Relaxed structures from a DFT study of K on Zr's site in PbZrO3 (Pbam)

They can include metastable forms and reference structures, such as a clean host or a free molecule. Learned potentials proposed many of the starting structures, and made any amorphous part.

A periodic cell (KO96Pb32Zr31, charge +2, atomic moments summing to 0.8 μB), relaxed in r2SCAN with forces of up to 0.12 eV/Å left:
160
Lattice="0 11.8259 -8.2202 0 -11.8259 -8.2202 -11.8314 0 -8.2202" pbc="T T T"
O -11.554 2.292 -22.769
O -9.034 0.115 -22.447
Pb -10.757 1.542 -20.811
O -10.372 -2.052 -20.579
O -10.185 3.728 -20.381
O -11.716 0.057 -18.982
O -11.736 -5.812 -18.798
O -5.863 0.023 -18.822
O -8.771 -0.098 -18.64
Zr -10.29 -1.481 -18.507
Zr -7.464 1.501 -18.514
Zr -10.455 4.458 -18.472
O -9.092 -3.156 -18.294
O -6.139 -2.768 -18.347
O -5.756 2.84 -18.219
O -11.718 2.882 -18.102
O -8.703 3.087 -18.143
O -9.888 -6.862 -16.728
O -7.667 -4.732 -16.478
Pb -10.085 -4.467 -16.508
Pb -7.118 -1.448 -16.503
O -4.709 -1.173 -16.453
O -10.59 -1.149 -16.456
O -1.185 1.039 -16.493
Pb -10.568 1.554 -16.509
Pb -4.71 1.583 -16.471
O -10.008 4.804 -16.456
O -7.703 6.932 -16.486
Pb -10.546 -10.342 -16.414
Pb -7.727 -7.465 -16.439
O -7.105 1.11 -16.441
Pb -7.559 4.343 -16.439
Pb -10.088 7.43 -16.443
O -8.932 8.84 -14.792
O -11.606 2.775 -14.686
O -5.712 2.842 -14.656
O -2.761 3.061 -14.708
O -8.491 -8.697 -14.611
O -9.106 -3.122 -14.578
O -3.156 -3.132 -14.595
O -6.12 -2.771 -14.601
O -8.639 3.131 -14.619
K -10.842 -7.218 -14.481
Zr -7.269 -4.435 -14.455
Zr -10.33 -1.48 -14.457
Zr -4.487 -7.389 -14.41
Zr -4.398 -1.466 -14.39
Zr -1.589 1.429 -14.439
Zr -7.444 1.454 -14.401
Zr -10.403 4.441 -14.419
Zr -4.459 4.459 -14.378
Zr -7.315 7.394 -14.442
Zr -10.308 10.307 -14.403
O -5.919 -5.931 -14.271
O -5.909 5.903 -14.275
O -2.913 -0.104 -14.168
O -8.899 0.002 -14.175
O -2.961 -5.949 -14.033
O -5.902 0.008 -14.037
O -2.844 5.934 -13.984
O -8.977 6.054 -14.024
O -8.829 -5.742 -13.914
O -0.092 -0.231 -13.899
O -11.759 -0.015 -13.824
O -11.678 -5.105 -13.413
Pb -7.911 -7.521 -12.63
Pb -9.862 -4.378 -12.593
Pb -4.756 -10.297 -12.397
Pb -1.785 -7.348 -12.377
Pb -4.08 -4.375 -12.356
Pb -7.116 -1.435 -12.407
O -7.215 1.817 -12.355
O -10.154 4.072 -12.408
O -4.264 4.067 -12.353
O -7.533 7.833 -12.394
O -7.241 -10.062 -12.337
O -4.272 -7.74 -12.331
O -1.666 -4.109 -12.337
O -7.549 -3.947 -12.331
O -10.389 -2.26 -12.302
O -4.58 -1.877 -12.324
Pb -1.304 -1.419 -12.288
Pb -10.564 1.446 -12.328
Pb -4.752 1.511 -12.301
O -1.319 1.814 -12.345
Pb -7.692 4.363 -12.347
Pb -9.922 7.394 -12.298
Pb -4.209 7.425 -12.316
O -4.593 9.958 -12.346
Pb -1.779 4.483 -12.222
Pb -7.089 10.402 -12.221
O -9.216 -5.615 -10.857
O -8.864 5.985 -10.857
O -11.824 -0.108 -10.842
O -2.986 5.955 -10.741
O -5.922 -0.026 -10.64
O -2.893 -5.974 -10.533
O -8.93 0.008 -10.524
O -2.91 -0.013 -10.473
O -5.92 5.921 -10.482
O -5.976 -5.918 -10.406
Zr -10.423 4.428 -10.362
O -0.192 5.802 -10.377
Zr -4.546 -7.348 -10.323
Zr -7.35 -4.417 -10.296
Zr -1.39 -4.435 -10.257
Zr -10.3 -1.531 -10.261
Zr -4.382 -1.448 -10.281
Zr -7.471 1.44 -10.306
Zr -1.508 1.497 -10.29
Zr -4.511 4.452 -10.292
Zr -7.311 7.396 -10.31
Zr -1.454 7.422 -10.263
Zr -4.36 10.379 -10.296
O -8.646 3.127 -10.183
O -0.201 -2.764 -10.072
O -11.665 2.814 -10.069
O -5.685 2.778 -10.139
O -2.733 3.124 -10.104
O -2.836 -8.837 -10.004
O -3.126 -3.098 -10.021
O -6.038 -2.896 -9.939
O -3.194 8.715 -9.924
O -0.121 8.933 -9.928
O -8.913 -2.949 -9.84
Pb -1.855 -7.437 -8.355
Pb -4.223 -4.35 -8.254
Pb -7.175 -1.584 -8.26
Pb -1.335 -1.519 -8.269
O -7.108 1.205 -8.256
Pb -4.712 1.54 -8.261
Pb -1.703 4.432 -8.251
O -4.145 4.721 -8.251
O -4.136 -7.068 -8.233
O -1.557 -4.748 -8.166
O -4.631 -1.074 -8.235
O -10.672 -1.047 -8.235
O -1.162 1.043 -8.22
O -1.818 7.032 -8.228
Pb -4.18 7.459 -8.189
Pb -1.227 10.269 -8.193
O -6.012 -2.893 -6.572
O -3.159 -3.074 -6.488
O -0.093 8.887 -6.498
O -0.322 -2.582 -6.4
O -2.752 3.048 -6.403
O -5.637 2.737 -6.331
Zr -4.407 -1.459 -6.185
Zr -7.445 1.424 -6.192
Zr -1.486 1.507 -6.173
Zr -1.413 7.354 -6.163
Zr -1.466 -4.295 -6.12
O -0.072 5.822 -6.022
O -2.798 -0.135 -5.873
O -5.903 -0.031 -5.836
Pb -1.326 -1.31 -4.197
O -1.319 1.876 -4.129
O -1.878 -3.669 -4.037
O -2.813 -0.133 -2.392
Zr -1.511 1.479 -2.098

A periodic cell (KO48Pb16Zr15, charge -1), relaxed in r2SCAN with forces of up to 0.18 eV/Å left:
80
Lattice="-5.9157 0 8.2202 5.9157 0 8.2202 0 11.8259 0" pbc="T T T"
O -0.082 2.641 1.463
O -0.373 9.218 1.89
K 1.139 4.562 2.107
Zr -1.45 7.451 2.133
O 0.139 -0.001 2.542
O 0.282 6.726 2.928
Pb 2.04 7.433 3.854
Pb -1.311 10.382 4.026
O -1.37 1.766 4.103
O -1.866 7.91 4.145
O 1.457 9.563 4.127
Pb 1.283 1.447 4.181
Pb -1.768 4.446 4.24
O 1.858 3.875 4.367
O -2.952 5.893 5.653
O 2.668 6.266 5.653
O 0.061 11.793 5.737
O 2.909 11.821 5.857
O -0.129 5.809 6.013
O -2.864 11.717 6.036
Zr -1.434 7.36 6.129
Zr -1.506 1.431 6.153
Zr 4.374 1.41 6.184
Zr 1.397 4.438 6.201
Zr -4.38 10.345 6.178
Zr 1.514 10.297 6.151
O -2.771 3.033 6.379
O -3.22 8.632 6.416
O -0.169 8.949 6.39
O 0.189 2.793 6.458
O 2.9 8.86 6.539
O 3.182 3.031 6.613
O -4.031 4.938 7.985
Pb 1.787 7.389 8.14
O 4.69 0.862 8.158
O -1.172 1.017 8.21
Pb -4.728 1.546 8.206
O 1.869 4.848 8.215
O -1.772 7.118 8.205
O 4.254 7.091 8.245
Pb -4.194 7.365 8.215
Pb -1.237 10.285 8.159
Pb 4.574 10.261 8.187
O -4.677 10.559 8.239
O 1.179 10.611 8.193
Pb 1.275 1.543 8.273
Pb 4.269 4.216 8.318
Pb -1.857 4.32 8.258
O 3.034 2.886 9.902
O 0.208 2.846 10.001
O -2.629 3.015 10.07
O -3.228 8.609 10.117
O 2.679 8.603 10.05
O -0.268 9.118 10.105
Zr -1.499 1.372 10.247
Zr -1.298 7.355 10.197
Zr -4.429 10.326 10.241
Zr 4.411 1.399 10.294
Zr 1.502 4.416 10.255
O 0.179 6.001 10.345
Zr 1.53 10.32 10.253
O 3.146 11.548 10.352
O -2.875 11.683 10.471
O 0.171 0.069 10.617
O 3.244 5.732 10.601
O -2.776 6.022 10.778
Pb -1.902 4.245 12.072
O -1.29 1.735 12.33
O 1.7 4.042 12.282
O -1.642 7.885 12.317
O 1.422 9.982 12.323
Pb -1.183 10.315 12.31
Pb 1.157 1.461 12.36
Pb 1.739 7.471 12.401
O 0.076 0.002 14.041
O -0.053 5.904 14.196
Zr 1.374 4.449 14.331
Zr -1.416 7.4 14.403
O -0.16 8.976 14.5
O 0.164 2.799 14.661

A periodic cell (KO48Pb16Zr15, charge -1), relaxed in r2SCAN with forces of up to 0.16 eV/Å left:
80
Lattice="-5.9157 0 8.2202 5.9157 0 8.2202 0 11.8259 0" pbc="T T T"
O -0.094 8.977 1.803
O 0.272 2.303 1.937
K 1.264 4.458 1.932
Zr -1.483 7.46 2.073
Zr 1.495 10.293 2.115
O -0.134 11.664 2.551
O -0.169 6.185 2.788
Pb 0.992 1.424 3.774
Pb -1.657 4.596 3.973
O -1.348 1.79 4.095
Pb 1.565 7.253 4.053
O -1.773 7.982 4.127
O 1.369 9.963 4.138
Pb -1.285 10.367 4.229
O 1.706 3.374 4.332
O 0.365 0.334 5.597
O -2.816 5.893 5.57
O 2.986 5.835 5.749
O 0.083 5.946 5.872
O 3.162 11.7 6.037
Zr -1.414 7.379 6.123
Zr 1.609 10.365 6.13
O -2.739 11.671 6.059
Zr -1.518 1.542 6.16
Zr 1.459 4.359 6.178
Zr -4.346 10.385 6.208
O -0.248 9.126 6.321
O -2.87 2.98 6.391
O -3.257 8.617 6.384
O 2.809 8.751 6.452
O 0.03 2.957 6.611
O 3.104 2.981 6.646
O -3.909 5.046 7.919
O -1.217 1.033 8.222
O 4.75 1.067 8.22
Pb -4.674 1.474 8.18
Pb 1.242 1.495 8.166
Pb -1.717 4.444 8.189
Pb 4.168 4.364 8.172
O 1.8 4.788 8.197
O 4.196 7.049 8.223
O -1.741 7.158 8.175
Pb -4.175 7.349 8.221
Pb 1.769 7.453 8.233
Pb -1.243 10.212 8.24
Pb 4.685 10.284 8.197
O 1.153 10.726 8.159
O -4.655 10.749 8.266
O 2.802 8.826 9.938
O -0.055 8.924 9.924
O 3.194 3.106 9.973
O -2.434 3.192 10.014
O 0.322 2.676 10.09
O -2.95 8.942 10.077
Zr 4.288 1.417 10.219
Zr -1.53 1.431 10.261
Zr 1.429 4.445 10.259
O -0.1 5.791 10.341
Zr -1.414 7.406 10.315
Zr 1.464 10.342 10.264
O 2.84 0.024 10.411
O 2.927 5.936 10.608
O -0.101 11.731 10.628
O -3.31 0.353 10.731
O -2.934 6.135 10.797
Pb -1.839 4.376 12.012
Pb 1.179 1.507 12.195
O -1.257 1.813 12.339
O 1.585 4.052 12.266
O -1.333 7.832 12.349
O 1.367 10.017 12.349
Pb 1.727 7.443 12.436
Pb -1.163 10.302 12.5
O 0.149 0.088 14.094
O 0.146 6.064 14.242
Zr 1.442 4.447 14.309
Zr -1.435 7.34 14.341
Zr -1.483 1.485 14.373
O -0.231 9.098 14.618
O 0.1 2.947 14.721

A periodic cell (KO48Pb16Zr15, charge -1), relaxed in r2SCAN with forces of up to 0.17 eV/Å left:
80
Lattice="-5.9157 0 8.2202 5.9157 0 8.2202 0 11.8259 0" pbc="T T T"
O -0.027 8.865 1.631
K 1.077 4.457 1.843
O 0.329 2.112 1.957
Zr 1.481 10.276 2.088
O -0.464 11.36 2.649
O -0.251 6.251 2.92
Pb 1.292 1.618 3.959
Pb -1.676 4.582 3.956
Pb 1.578 7.205 4.024
O -1.391 1.779 4.106
O -1.685 8.406 4.119
O 1.3 9.961 4.153
O 1.72 3.974 4.264
Pb -1.031 10.417 4.481
O -2.795 5.984 5.464
O -2.639 11.448 5.724
O 0.065 0 5.774
O 3.035 5.856 5.934
O 0.065 6.028 5.979
Zr -1.5 1.525 6.111
O 3.089 11.737 6.078
Zr 1.404 4.442 6.178
Zr -1.472 7.411 6.162
Zr -4.422 10.331 6.162
Zr 1.645 10.36 6.198
O -0.287 9.151 6.31
O 0.089 2.851 6.437
O -2.876 2.974 6.387
O -3.292 8.612 6.423
O 2.807 8.725 6.457
O 3.042 2.958 6.593
O -3.881 5.044 7.882
Pb 4.128 4.347 8.091
O 4.733 1.048 8.229
O -1.256 1.062 8.187
Pb -4.672 1.431 8.206
Pb 1.248 1.501 8.208
Pb -1.776 4.37 8.229
O 1.804 4.797 8.236
O -1.708 7.181 8.168
Pb -4.228 7.36 8.246
Pb 1.785 7.376 8.206
Pb 4.663 10.283 8.218
O 1.151 10.681 8.197
O -4.703 10.777 8.236
O 4.219 7.071 8.257
Pb -1.257 10.289 8.254
O 2.781 8.841 9.932
O -2.556 3.147 10.021
O 3.233 3.119 9.997
O -0.176 9.032 10.023
O 0.297 2.712 10.071
O -3.035 8.882 10.093
Zr -1.581 1.397 10.235
Zr 4.327 1.398 10.302
Zr 1.436 4.445 10.268
O -0.018 5.88 10.348
Zr -1.419 7.385 10.284
Zr 4.41 7.533 10.295
Zr 1.476 10.347 10.27
O -3.196 0.135 10.401
O 2.69 0.144 10.402
O 2.921 5.993 10.648
O -0.11 11.77 10.634
O -2.955 6.111 10.684
Pb -1.959 4.376 12.012
Pb 1.171 1.455 12.128
O -1.416 1.776 12.32
O 1.631 4.076 12.268
O -1.361 7.788 12.347
O 1.245 9.985 12.334
Pb -1.183 10.249 12.344
Pb 1.583 7.359 12.405
O 0.154 0.114 14.077
O 0.202 6.101 14.205
Zr 1.429 4.411 14.293
Zr -1.48 1.479 14.374
Zr -1.43 7.338 14.362
O -0.226 9.091 14.619
O 0.039 3.001 14.698

A periodic cell (KO96Pb32Zr31, charge -1), relaxed in r2SCAN:
160
Lattice="0 11.8259 -8.2202 0 -11.8259 -8.2202 -11.8314 0 -8.2202" pbc="T T T"
O -11.477 1.976 -22.685
O -9.056 0.081 -22.515
Pb -10.508 1.596 -20.669
O -10.511 -1.831 -20.519
O -10.121 3.912 -20.388
O -11.78 -0.011 -18.871
O -5.862 0.069 -18.873
O -11.741 -5.738 -18.825
O -8.749 -0.089 -18.556
Zr -7.432 1.523 -18.497
Zr -10.401 4.462 -18.479
Zr -10.209 -1.447 -18.437
O -11.761 -8.852 -18.254
O -9.162 -3.188 -18.322
O -6.178 -2.728 -18.311
O -5.809 2.923 -18.253
O -11.74 2.86 -18.164
O -8.785 2.996 -18.055
O -9.886 -6.775 -16.739
Pb -10.562 -10.414 -16.477
Pb -7.706 -7.427 -16.458
O -7.699 -4.687 -16.467
O -4.755 -1.071 -16.462
Pb -10.051 -4.484 -16.379
Pb -7.138 -1.5 -16.437
O -10.671 -1.203 -16.433
O -7.047 1.139 -16.434
O -1.261 1.128 -16.434
Pb -4.663 1.499 -16.435
Pb -10.591 1.572 -16.402
Pb -7.666 4.402 -16.442
O -10.071 4.837 -16.421
O -7.647 7.084 -16.444
Pb -10.091 7.462 -16.444
O -3.077 -2.99 -14.744
O -6.044 -2.82 -14.745
O -11.653 2.858 -14.701
O -8.677 3.125 -14.677
O -8.999 8.843 -14.685
O -8.462 -8.702 -14.639
K -10.745 -7.494 -14.582
O -5.656 2.786 -14.595
O -2.677 3.148 -14.641
O -8.975 -2.972 -14.535
Zr -4.486 -7.352 -14.394
Zr -7.333 -4.406 -14.36
Zr -1.459 -4.385 -14.401
Zr -10.297 -1.457 -14.36
Zr -4.422 -1.482 -14.387
Zr -7.461 1.474 -14.407
Zr -10.437 4.5 -14.4
Zr -4.468 4.478 -14.37
Zr -7.336 7.4 -14.39
Zr -10.361 10.281 -14.354
O -5.897 -5.891 -14.289
O -8.962 0.11 -14.267
O -3.225 0.154 -14.255
Zr -1.598 1.41 -14.331
O -5.921 5.909 -14.287
O -11.828 0.086 -14.051
O -8.87 -5.717 -13.961
O -6.016 -0.051 -13.998
O -8.89 5.971 -14.049
O -2.971 5.957 -13.985
O -2.955 -5.83 -13.943
O -0.536 -0.533 -13.793
Pb -7.893 -7.447 -12.663
Pb -10.277 -4.607 -12.492
Pb -4.756 1.498 -12.456
Pb -4.761 -10.328 -12.441
Pb -1.764 -7.377 -12.42
O -1.585 -3.615 -12.37
O -4.662 -1.911 -12.353
Pb -10.662 1.434 -12.37
O -7.252 1.824 -12.352
O -10.158 4.07 -12.398
Pb -7.711 4.445 -12.4
Pb -1.658 4.649 -12.398
O -7.434 7.835 -12.365
O -7.339 -10.053 -12.338
O -4.271 -7.706 -12.33
O -7.214 -4.007 -12.317
O -10.503 -1.682 -12.296
Pb -7.115 -1.454 -12.31
O -1.371 1.861 -12.32
O -4.345 4.103 -12.345
Pb -10.097 7.355 -12.259
Pb -4.166 7.458 -12.278
O -4.604 9.994 -12.339
Pb -4.324 -4.458 -12.236
Pb -7.069 10.351 -12.217
Pb -1.05 -1.491 -11.951
O -8.788 5.935 -10.865
O -2.642 -0.36 -10.763
O -2.85 -5.913 -10.716
O -5.828 0.037 -10.657
O -2.892 5.869 -10.675
O -8.882 -5.889 -10.603
O -11.777 0.108 -10.593
O -0.013 5.95 -10.515
O -5.759 -5.746 -10.374
O -8.823 -0.016 -10.381
Zr -10.421 4.461 -10.354
O -5.843 5.988 -10.397
Zr -1.52 -10.336 -10.267
Zr -4.513 -7.377 -10.303
Zr -7.395 -4.462 -10.319
Zr -4.403 -1.491 -10.297
Zr -10.306 -1.445 -10.274
Zr -7.44 1.503 -10.301
Zr -1.478 1.534 -10.323
Zr -4.482 4.443 -10.312
Zr -7.337 7.374 -10.308
Zr -1.449 7.428 -10.267
Zr -4.378 10.411 -10.281
Zr -1.476 -4.45 -10.236
O -0.335 -2.653 -10.157
O -3.247 -3.195 -10.056
O -8.71 3.096 -10.107
O -2.83 -8.737 -9.988
O -5.771 2.879 -10.024
O -2.872 2.969 -9.982
O -3.222 8.713 -9.985
O -0.185 9.042 -10.016
O -8.972 -2.971 -9.933
O -6.076 -2.803 -9.946
Pb -1.815 -7.482 -8.289
Pb -7.219 -1.584 -8.283
O -4.592 -1.06 -8.272
Pb -1.745 4.404 -8.261
O -4.101 -7.008 -8.235
O -1.622 -4.689 -8.228
Pb -4.368 -4.349 -8.231
Pb -1.246 -1.434 -8.171
O -10.732 -0.996 -8.166
O -1.268 1.07 -8.24
O -7.081 1.162 -8.239
Pb -4.712 1.577 -8.247
O -4.115 4.789 -8.221
O -1.784 7.039 -8.224
Pb -4.23 7.448 -8.203
Pb -1.268 10.308 -8.177
O -0.01 8.807 -6.64
O -6.052 -2.837 -6.55
O -3.206 -3.046 -6.434
O -2.702 3.189 -6.382
O -5.617 2.764 -6.33
Zr -1.51 -4.326 -6.153
O -0.248 -2.685 -6.25
Zr -4.42 -1.433 -6.203
Zr -7.479 1.395 -6.202
Zr -1.544 1.489 -6.175
O -2.994 0.055 -5.976
O -0.085 5.895 -5.923
O -5.936 -0.011 -5.796
O -0.144 -5.589 -5.502
Pb -1.197 -1.422 -4.123
O -1.342 1.839 -4.119
O -1.809 -3.887 -4.044
O -2.904 -0.03 -2.234

A periodic cell (KO48Pb16Zr15, charge +1), relaxed in r2SCAN with forces of up to 0.18 eV/Å left:
80
Lattice="-5.9157 0 8.2202 5.9157 0 8.2202 0 11.8259 0" pbc="T T T"
O -0.263 9.142 1.69
O 0.31 2.256 1.939
Zr 1.423 10.271 2.043
K 1.1 4.533 2.079
Zr -1.448 7.476 2.115
O -0.043 11.639 2.711
O 0.262 6.714 2.911
Pb 1.057 1.415 3.792
Pb 2.016 7.425 3.861
O -1.328 1.834 4.105
O -1.849 7.93 4.124
O 1.456 9.518 4.149
Pb -1.788 4.495 4.184
Pb -1.437 10.389 4.22
O 1.709 3.367 4.358
O 0.326 0.236 5.538
O 2.716 6.1 5.517
O -2.917 5.935 5.662
O -0.034 5.887 5.976
O -2.751 11.696 6.047
O 3.075 11.737 5.979
Zr -1.406 7.378 6.123
Zr 1.555 10.342 6.144
Zr -1.493 1.535 6.161
Zr 4.389 1.483 6.173
Zr 1.399 4.389 6.194
Zr -4.358 10.391 6.21
O -2.787 3.047 6.348
O -0.287 9.148 6.334
O -3.246 8.652 6.39
O 0.082 2.92 6.641
O 3.196 3.124 6.576
O 2.841 8.812 6.551
O -4.028 4.955 7.983
Pb 4.552 10.304 8.127
O -1.205 1.015 8.228
O 4.758 1.084 8.223
Pb -4.647 1.515 8.167
Pb -1.821 4.4 8.242
O 1.874 4.823 8.182
O 4.194 7.006 8.21
O -1.74 7.178 8.195
Pb -4.187 7.359 8.215
Pb 1.784 7.424 8.219
Pb -1.262 10.244 8.214
O 1.146 10.669 8.163
Pb 1.217 1.522 8.267
Pb 4.201 4.343 8.251
O -4.594 10.749 8.273
O 3.139 3.002 9.944
O 2.775 8.735 9.977
O 0.265 2.776 10.084
O -2.542 3.121 10.061
O -3.163 8.707 10.114
O -0.159 9.024 10.062
Zr 4.322 1.406 10.247
Zr -1.313 7.371 10.221
Zr -1.548 1.415 10.272
Zr 1.488 4.439 10.263
Zr 1.49 10.343 10.268
O 0.073 5.906 10.359
O 3.011 11.698 10.409
O 3.157 5.819 10.577
O 0.014 11.821 10.614
O -3.255 0.231 10.772
O -2.836 6.044 10.768
Pb -1.896 4.264 12.065
Pb 1.149 1.512 12.285
O -1.267 1.779 12.342
O 1.713 4.075 12.275
O -1.641 7.897 12.33
O 1.416 10.032 12.346
Pb 1.749 7.489 12.446
Pb -1.173 10.377 12.433
O 0.095 0.043 14.091
O -0.03 5.954 14.184
Zr 1.379 4.465 14.336
Zr -1.427 7.402 14.38
O 0.161 2.852 14.625
O -0.206 9.038 14.573

A periodic cell (KO96Pb32Zr31, charge +1), relaxed in r2SCAN:
160
Lattice="0 11.8259 -8.2202 0 -11.8259 -8.2202 -11.8314 0 -8.2202" pbc="T T T"
O -11.576 2.292 -22.748
O -9.229 0.305 -22.181
Pb -10.855 1.419 -20.894
O -10.407 -1.906 -20.543
O -10.187 3.373 -20.313
O -11.534 0.285 -19.096
O -5.863 0.031 -18.82
O -11.758 -5.809 -18.728
O -8.731 -0.115 -18.599
Zr -10.422 -7.384 -18.54
Zr -10.273 -1.492 -18.529
Zr -7.457 1.491 -18.478
Zr -10.431 4.395 -18.479
O -9.109 -3.148 -18.292
O -6.175 -2.758 -18.345
O -11.699 -8.962 -18.249
O -5.75 2.838 -18.181
O -8.687 3.087 -18.078
O -11.796 2.954 -17.998
O -9.916 -6.858 -16.67
O -7.681 -4.718 -16.455
Pb -10.093 -4.481 -16.453
Pb -7.153 -1.484 -16.482
O -10.649 -1.168 -16.458
O -1.192 1.059 -16.462
Pb -10.589 1.55 -16.469
O -10.033 4.82 -16.48
O -7.725 6.967 -16.491
Pb -10.591 -10.346 -16.443
Pb -7.737 -7.456 -16.434
O -4.748 -1.189 -16.431
O -7.089 1.08 -16.415
Pb -4.721 1.541 -16.43
Pb -7.588 4.351 -16.372
Pb -10.093 7.416 -16.446
O -11.671 2.841 -14.738
O -2.802 3.047 -14.712
O -8.709 3.056 -14.651
O -8.959 8.84 -14.722
O -8.457 -8.661 -14.582
O -3.152 -3.12 -14.609
O -6.132 -2.778 -14.579
O -5.741 2.85 -14.634
O -9.135 -3.141 -14.548
Zr -10.363 -1.467 -14.455
Zr -7.472 -10.384 -14.363
Zr -4.471 -7.413 -14.389
K -10.774 -7.269 -14.377
Zr -7.257 -4.459 -14.441
Zr -4.419 -1.497 -14.363
Zr -7.459 1.441 -14.375
Zr -1.647 1.419 -14.441
Zr -10.409 4.44 -14.421
Zr -4.474 4.459 -14.366
Zr -7.336 7.378 -14.403
O -5.869 5.939 -14.284
Zr -10.344 10.282 -14.333
O -5.925 -5.963 -14.216
O -8.866 -0.052 -14.159
O -2.956 -0.095 -14.179
O -8.869 5.926 -14.064
O -2.955 -5.953 -14.001
O -5.895 0.017 -14.001
O -2.816 5.866 -14.044
O -8.793 -5.759 -13.887
O -0.138 -0.182 -13.851
O -11.719 0.057 -13.886
O -11.586 -5.082 -13.521
Pb -7.836 -7.503 -12.604
Pb -9.837 -4.341 -12.588
Pb -4.765 -10.323 -12.376
Pb -7.157 -1.424 -12.369
O -10.191 4.108 -12.394
Pb -7.731 4.429 -12.352
O -7.482 7.788 -12.381
O -7.206 -10.032 -12.297
O -4.258 -7.765 -12.302
Pb -1.799 -7.38 -12.308
Pb -4.092 -4.417 -12.269
O -1.667 -4.095 -12.322
O -7.563 -3.934 -12.324
O -10.409 -2.221 -12.288
O -4.564 -1.875 -12.307
Pb -1.311 -1.522 -12.28
Pb -10.593 1.44 -12.291
Pb -4.788 1.487 -12.299
O -7.236 1.793 -12.331
O -1.354 1.857 -12.345
O -4.253 4.086 -12.331
Pb -10.091 7.304 -12.31
Pb -4.191 7.455 -12.267
O -4.577 9.97 -12.324
Pb -1.835 4.485 -12.229
O -1.876 7.911 -12.241
Pb -7.107 10.348 -12.158
O -9.179 -5.718 -10.936
O -8.828 5.929 -10.81
O -11.761 -0.008 -10.723
O -2.902 -5.95 -10.557
O -5.895 -0.009 -10.616
O -2.971 5.878 -10.616
O -8.876 -0.049 -10.512
O -5.966 -5.916 -10.429
O -2.836 -0.072 -10.444
O -0.108 5.828 -10.411
O -5.911 5.932 -10.439
Zr -4.545 -7.369 -10.285
Zr -7.36 -4.428 -10.287
Zr -4.374 -1.453 -10.278
Zr -7.477 1.45 -10.274
Zr -1.515 1.513 -10.284
Zr -4.536 4.445 -10.255
Zr -7.351 7.37 -10.321
Zr -1.431 7.374 -10.277
Zr -4.371 10.386 -10.256
Zr -1.404 -4.419 -10.226
Zr -10.32 -1.511 -10.238
O -0.263 -2.676 -10.136
O -5.731 2.78 -10.088
O -8.707 3.075 -10.121
O -2.789 3.055 -10.053
O -2.8 -8.781 -9.996
O -3.167 -3.127 -10.035
O -6.076 -2.883 -9.963
O -3.21 8.7 -9.957
O -8.987 -3.024 -9.887
O -0.175 8.975 -9.939
Pb -1.842 -7.428 -8.302
Pb -7.139 -1.597 -8.251
Pb -1.685 4.398 -8.253
O -4.137 -7.048 -8.224
O -1.597 -4.694 -8.157
Pb -4.217 -4.367 -8.18
Pb -1.378 -1.51 -8.215
O -10.648 -1.064 -8.187
O -4.676 -1.102 -8.232
O -1.149 0.987 -8.241
O -7.166 1.171 -8.201
Pb -4.728 1.529 -8.224
O -4.194 4.698 -8.216
O -1.803 7.061 -8.209
Pb -4.16 7.442 -8.208
Pb -1.246 10.262 -8.194
O -6.023 -2.905 -6.576
O -3.18 -3.09 -6.398
O -2.761 3.044 -6.418
O -0.143 8.953 -6.4
O -0.37 -2.556 -6.327
O -5.653 2.718 -6.29
Zr -4.428 -1.454 -6.164
Zr -1.497 1.476 -6.172
Zr -1.44 7.342 -6.152
Zr -1.46 -4.323 -6.067
O -2.881 -0.073 -6.005
O -0.021 5.882 -6.028
O -5.973 -0.062 -5.82
Pb -1.314 -1.389 -4.166
O -1.348 1.837 -4.121
O -2.876 -0.071 -2.227
Zr -1.518 1.466 -2.075

A periodic cell (KO48Pb16Zr15, charge +1), relaxed in r2SCAN with forces of up to 0.14 eV/Å left:
80
Lattice="-5.9157 0 8.2202 5.9157 0 8.2202 0 11.8259 0" pbc="T T T"
O -0.049 8.919 1.523
O 0.344 2.138 1.948
K 1.076 4.513 1.921
O -0.313 11.375 2.765
O -0.094 6.481 3.024
Pb 1.322 1.602 3.948
Pb -1.733 4.558 3.982
O -1.402 1.836 4.099
O -1.77 8.392 4.118
O 1.374 9.384 4.142
Pb 1.541 7.148 4.204
O 1.751 4.019 4.279
Pb -1.128 10.395 4.5
O -2.767 5.978 5.521
O 0.109 11.79 5.642
O 2.864 6.184 5.696
O -2.637 11.49 5.757
O 0.182 6.207 5.862
O 3.029 11.798 5.999
Zr -1.485 1.542 6.1
Zr 4.428 1.512 6.159
Zr 1.414 4.41 6.176
Zr -1.505 7.437 6.218
Zr -4.417 10.381 6.193
Zr 1.622 10.368 6.226
O -2.838 2.993 6.345
O -0.317 9.183 6.334
O 0.118 2.877 6.405
O -3.299 8.63 6.432
O 3.118 3.124 6.52
O 2.885 8.827 6.55
O -3.894 5.005 7.922
O -1.211 1.119 8.188
O 4.716 1.135 8.211
Pb -4.67 1.496 8.192
Pb 4.179 4.322 8.202
Pb -1.76 4.375 8.202
O 1.859 4.855 8.213
O 4.236 7.019 8.231
O -1.702 7.104 8.194
Pb 1.794 7.423 8.203
Pb 4.605 10.32 8.211
O 1.205 10.727 8.183
Pb 1.256 1.485 8.287
Pb -4.227 7.366 8.269
Pb -1.275 10.327 8.306
O -4.636 10.828 8.251
O 2.854 8.902 9.889
O -2.954 8.957 9.941
O 3.224 3.114 9.997
O -2.516 3.205 10.046
O -0.098 8.994 9.954
O 0.322 2.747 10.095
Zr -1.586 1.42 10.247
Zr 4.351 1.425 10.312
Zr 1.43 4.498 10.254
O -0.082 5.858 10.345
Zr -1.403 7.464 10.321
Zr 4.41 7.567 10.268
Zr -4.426 10.254 10.265
Zr 1.493 10.366 10.295
O 2.765 0.122 10.396
O -3.173 0.118 10.49
O 3 5.999 10.624
O -0.089 11.789 10.588
O -3.074 6.341 10.901
Pb -1.929 4.384 12.051
Pb 1.182 1.545 12.154
O -1.369 1.819 12.311
O 1.709 4.118 12.257
O -1.261 7.903 12.35
O 1.276 9.999 12.342
Pb -1.183 10.382 12.395
Pb 1.599 7.435 12.454
O 0.11 0.104 14.066
O 0.183 6.112 14.218
Zr 1.442 4.452 14.308
Zr -1.373 7.436 14.365
O 0.09 2.984 14.626
O -0.197 9.125 14.667
